Task: estimate the PET-OMat-S (machine-learned potential) result for stannite-type Cu2ZnGeTe4 (+2% equibiaxial strain in (100)).
Answer: energy difference ΔE with respect to the unstrained lattice 3.876 meV atom⁻¹ and mean in-plane stress σ_∥ (positive = tensile) 1.096 GPa

Task: estimate the vdW-DF result for NaInW2O8 (sodium indium tungstate) (P2/c, #13) (P2/c-type order, 100% pairs of dissimilar atoms) (remark: doubtful: it includes the strain energy of another functional's geometry).
Answer: energy difference ΔE with respect to the P2/c arrangement having 0% dissimilar-atom pairs 9.921 meV atom⁻¹

Task: estimate the PBEsol result for AgIn (P4/mmm, #123) (-1% equibiaxial strain in (100)).
Answer: density of electronic states g(E) within roughly 0.2 eV on either side of the Fermi level 0.333 states/eV per atom, ⟨v_F⟩ 12.00 10⁵ m/s, energy difference ΔE with respect to the unstrained lattice 0.262 meV atom⁻¹ and mean in-plane stress σ_∥ (positive = tensile) -0.178 GPa

Task: estimate the LDA result for IrRh (P4/mmm, #123) (-0.75% equibiaxial strain in (001)).
Answer: calculated E_gap 0.00 eV

Q: What does RPBE give for GaAlCO (P3m1, #156) (at p = 10 GPa) (remark: doubtful: the average over energy may be far from the value at the Fermi level itself, and can even change the other way)?
A: The density of electronic states g(E) within roughly 0.2 eV on either side of the Fermi level is 0.108 states/eV per atom.

Q: What does PBEsol give for In6WO12 (R-3, #148) (+1.5% biaxial strain in (0001), no Poisson relaxation)?
A: The calculated smallest direct gap is 2.027 eV.

Q: What does CHGNet 0.3.0+D3(BJ) (machine-learned potential) give for AlAs (aluminum arsenide) (-1.5% equibiaxial strain in (001))?
A: The energy difference ΔE with respect to the unstrained lattice is -0.864 meV atom⁻¹ and the mean in-plane stress σ_∥ (positive = tensile) is 0.057 GPa.

Q: What does r²SCAN give for LiLaBi2 (P4/nmm, #129) (remark: doubtful)?
A: The density of electronic states g(E) within roughly 0.2 eV on either side of the Fermi level is 0.202 states/eV per atom.

Q: What does revPBE give for LuVAg (Fmm2, #42) (keeping the LuVCd lattice)?
A: The magnetic moment is 0.00 μ_B/atom.

Task: estimate the rSCAN result for LiPd2Pb (Fm-3m, #225).
Answer: atomic volume 16.7 Å³/atom
When it is measured, the volume is 16.26 Å³/atom (diffraction).

Q: What does LAK give for LaNiAl2 (Cmmm) (remark: doubtful: it includes the strain energy of another functional's geometry)?
A: The enthalpy of formation is -0.51 eV per atom.

Q: What does r²SCAN give for YSc5N6 (P-3m1, #164)?
A: The atomic volume is 12.0 Å³/atom.

Task: estimate the SCAN result for PdPtNi2Si4 (Pm) (+1.5% uniaxial strain along [010]).
Answer: calculated E_gap 0.00 eV

Task: estimate the PBEsol result for In2GaAl2N5 (R3m, #160) (-1.2% equibiaxial strain in (0001)).
Answer: atomic volume 12.4 Å³/atom

Q: What does PBE+D3(BJ) give for 1T-VTe2 (P-3m1)?
A: The magnetic moment is 0.25 μ_B/atom.

Task: estimate the PBEsol result for cubic europium titanate (at p = 6 GPa).
Answer: length of lattice vector a 3.841 Å, density ρ 7.260 g/cm³, avg. NN distance r_NN 2.080 Å, smallest first-neighbour distance of europium 2.716 Å, largest Eu–ligand distance in the first coordination shell 2.716 Å and relative volume change -2.858 %
Measurements on EuTiO3 (cubic perovskite, Pm-3m) at ambient pressure find a = 3.904 Å. Measurements on EuTiO3 (perovskite type, Pm-3m) at ambient pressure find a density of 6.952 g/cm³ (X-ray cell volume).

Task: estimate the PBE result for TiMoS5 (Pm, #6).
Answer: calculated E_gap 0.00 eV

Task: estimate the PBEsol result for Sc2InGaO6 (R3) (-1% uniaxial strain along [0001]) (remark: doubtful).
Answer: harmonic mean of the directional hole effective masses 1.412 m0

Task: estimate the rigid-ion Morse (force field) result for Sc2O3 (P-3m1).
Answer: atomic volume 11.7 Å³/atom
Experiment gives Sc2O3 (Ia-3) a volume of 11.96 Å³/atom (diffraction).

Q: What does r²SCAN give for CsCl-type lithium auride (Pm-3m, #221) (+1% equibiaxial strain in (111)) (remark: doubtful)?
A: The atomic volume is 14.8 Å³/atom.

Q: What does LDA give for In3Al2P2As3 (R3m, #160)?
A: The atomic volume is 24.6 Å³/atom.

Q: What does PBEsol give for Mg2Cd3Co3O8 (Pm, #6) (remark: not the ground state)?
A: The density ρ is 5.516 g/cm³, the avg. NN distance r_NN is 1.985 Å, the length of lattice vector a is 5.750 Å, the lattice constant b is 3.328 Å, the lattice constant c is 11.06 Å and the β (conventional cell) is 100.8 degrees.

Q: What does LDA give for BaSrW2O8 (I-4, #82) (+1.5% equibiaxial strain in (001))?
A: The atomic volume is 15.1 Å³/atom.

Q: What does GFN1-xTB (tight binding) give for SnGeSi8 (R3m) (-0.75% biaxial strain in the (0001) plane)?
A: The atomic volume is 22.8 Å³/atom.

Task: estimate the PBEsol result for rocksalt barium sulfide (uniaxial [110] strain of +1%).
Answer: lowest q = 0 optical phonon frequency ν_opt (minus sign if imaginary) 143.3 cm-1

Task: estimate the PBE+D3(BJ) result for InTe (P-6m2).
Answer: length of lattice vector a 4.324 Å, lattice constant c 17.39 Å, density ρ 5.719 g/cm³, avg. NN distance r_NN 2.825 Å and minimum distance from In to any other atom 2.789 Å
Experiment gives InTe (tetragonal, I4/mcm) a density of 6.29 g/cm³.

Q: What does PBEsol give for PdPt3SiGe3 (Pm, #6)?
A: The length of lattice vector a is 5.692 Å, the lattice constant b is 3.643 Å, the lattice constant c is 6.095 Å, the density ρ is 12.32 g/cm³, the avg. NN distance r_NN is 2.471 Å and the β (conventional cell) is 90.09 degrees.

Q: What does PBEsol give for hexagonal lanthanum oxysulfide (P-3m1, #164) (+2.4% biaxial strain in (11-20), no Poisson relaxation)?
A: The avg. NN distance r_NN is 2.549 Å, the smallest first-neighbour distance of sulfur is 3.063 Å and the largest S–ligand distance in the first coordination shell is 3.096 Å.

Task: estimate the optB88-vdW result for a freestanding sheet of GeBi2Se2Te2 (in-plane uniaxial ε = -1%, ⊥ shortest lattice translation) (remark: doubtful).
Answer: E_vac − E_CBM 4.56 eV

Q: What does PBEsol give for Cd2SSe (Pmc2_1, #26)?
A: The atomic volume is 26.5 Å³/atom.

Q: What does PET-OMat-S (machine-learned potential) give for PdAl4 (Ccce, #68) (remark: without LO-TO splitting)?
A: The ω_max(Γ) is 334 cm-1.

Task: estimate the PBEsol result for NbCo6Ge6 (P6/mmm, #191).
Answer: density ρ 8.955 g/cm³, avg. NN distance r_NN 2.426 Å, length of lattice vector a 4.961 Å, lattice constant c 7.676 Å and mean distance between the niobium site and the 20 closest atoms 2.996 Å